Within PET-OMat-S (machine-learned potential), STe$_3$Zn$_4$ in R3m is found to have a cell volume per atom of 27.2 Å³/atom.

Within HISS, MgPd$_{10}$Zn in C2/m is found to have a cell volume per atom of 14.9 Å³/atom.

IrPtRh$_2$ in P2/m was studied in BEEF-vdW, where its cell volume per atom equals 14.8 Å³/atom.

RbAgTe in P-6m2 was studied in rSCAN, where its cell volume per atom equals 34.8 Å³/atom.

Within r2SCAN, K3F2Cl in Immm is found to have a cell volume per atom of 23.8 Å³/atom.

Within HSE06, As$_2$Pd$_2$Sr in I4/mmm is found to have a cell volume per atom of 19.7 Å³/atom.

Within r2SCAN, lithium orthotellurate (Li$_6$TeO$_6$) in R$\bar{3}$ is found to have a cell volume per atom of 8.8 Å³/atom. In the lab, it shows a volume of 9.69 Å³/atom (diffraction).

Within LDA, Mg3BeP2N6 in P1 is found to have a cell volume per atom of 9.8 Å³/atom.